Formula & Space group & Case & experimental value & Theory & Remark & Result \\
\hline
In6NP2As3 & P3m1 & +1% biaxial strain in the (0001) plane & - & GFN1-xTB (tight binding) & - & V/N 26 A^3/atom \\
Mg$_2$Pb$_4$Se$_5$Te & P3m1, no. 156 & - & - & PBEsol & - & V/N 34 A^3/atom \\
CsTlIn$_2$I$_4$ & P2/m, no. 10 & +1% uniaxial strain along [010], other dimensions held & - & PBEsol & without LO-TO splitting & highest optical phonon frequency at Γ 82 cm-1 \\
Ra$_2$ZnWO$_6$ & Fm$\bar{3}$m, no. 225 & - & - & HSE06 & - & C$_{44}$ 90.46 GPa; ν (Hill average) 0.339; aggregate compressional wave velocity V$_P$ 4.538 km s⁻¹; v$_t$ (polycrystal) 2.239 km s⁻¹; elastic Debye temperature θ$_D$ 310.8 K \\
Cu$_2$SiS$_3$ & Cmc2$_1$, no. 36 & +1.5% biaxial strain in the (010) plane & unstrained Cu2SiS3 (Cc): band gap = 2.56 eV (powder) & r2SCAN+D3(BJ) & - & calculated lowest direct band-gap energy E$_{dir}$ 1.654 eV \\
LaTi$_2$InC & P4/mmm, no. 123 & - & - & r2SCAN+SOC & doubtful: the cells may be in different spin or electronic states, so their differences needn't come from the stated change & density of states within about 0.2 eV of the Fermi energy 0.672 states/eV per atom \\
Gd$_2$CoIr$_5$Pt$_4$ & Immm, no. 71 & - & - & HSE06 & doubtful: the cell isn't fully relaxed & V/N 17 A^3/atom \\
RaPdO$_3$ & P6$_3$mc, no. 186 & - & - & r2SCAN+D3(BJ) & - & V/N 16 A^3/atom \\
HfIr$_2$Si$_2$ & I4/mmm, no. 139 & - & - & r2SCAN & - & formation energy from the elements -0.9 eV per atom \\
Hg2Zn2S3Se & R3m & - & - & PET-OMAD-S (machine-learned potential) & - & compression modulus 62 GPa \\
Au$_2$CuPS$_4$ & I$\bar{4}$, no. 82 & - & - & r2SCAN & - & formation energy from the elements -0.1 eV per atom \\
V$_7$Cr & I4/mmm, no. 139 & - & - & r2SCAN & - & density of states within about 0.2 eV of the Fermi energy 1.533 states/eV per atom \\
Mg$_3$Zn$_3$S$_2$Te$_4$ & P1, no. 1 & - & - & r2SCAN & - & V/N 27 A^3/atom \\
SiGe9 & I-4m2 & +0.8% uniaxial strain along [110] & - & LDA & - & strain energy 0.470 meV atom⁻¹; uniaxial stress (+ tensile, − compressive) 0.876 GPa \\
Li$_2$HgI$_4$ & P$\bar{4}$2m, no. 111 & - & - & LDA & - & lowest zone-center optical phonon frequency (negative if imaginary) 31.51 cm-1 \\
Ti$_6$PdPt & Pm$\bar{3}$, no. 200 & +1.5% biaxial strain in the (110) plane & - & r2SCAN & - & V/N 16 A^3/atom \\
Ra$_4$SrO$_5$ & I4/m, no. 87 & on the lattice of Ba4SrO5 & - & r2SCAN & without LO-TO splitting & highest optical phonon frequency at Γ 326 cm-1 \\
Ga$_4$NP$_2$As & R3m, no. 160 & at 6 GPa & - & LDA & - & V/N 17 A^3/atom \\
Cu$_3$BiS$_4$ & P$\bar{4}$3m, no. 215 & - & - & SOGGA & - & lowest zone-center optical phonon frequency (negative if imaginary) 46.93 cm-1 \\
Au$_3$N & Pm$\bar{3}$m, no. 221 & - & - & rev-vdW-DF2 & - & Hill-averaged shear modulus G$_H$ 18.86 GPa; modulus of elasticity (Hill average) 53.42 GPa; C$_{11}$ 180.7 GPa; C$_{12}$ 69.51 GPa; C$_{44}$ 7.25 GPa; ν (Hill average) 0.416 \\
PbTe$_3$ & P4/mmm, no. 123 & - & - & r2SCAN & - & formation energy from the elements -0.2 eV per atom \\
Au$_2$Zn & I4/mmm, no. 139 & - & - & HSE06 & - & lowest zone-center optical phonon frequency (negative if imaginary) 66.59 cm-1 \\
RhNiP & P4/nmm, no. 129 & - & - & PBEsol & - & out-of-plane (c-axis) ρλ product 36.71 10⁻¹⁶ Ω m² \\
Hf2Ti2SSe7 & P3m1 & +1% biaxial strain in the (0001) plane & - & rVV10 & - & density of states within about 0.4 eV of the Fermi energy 0.318 states/eV per atom; strain energy 1.785 meV atom⁻¹; average in-plane stress (σ$_{xx}$ + σ$_{yy}$)/2 (tensile > 0) 1.189 GPa \\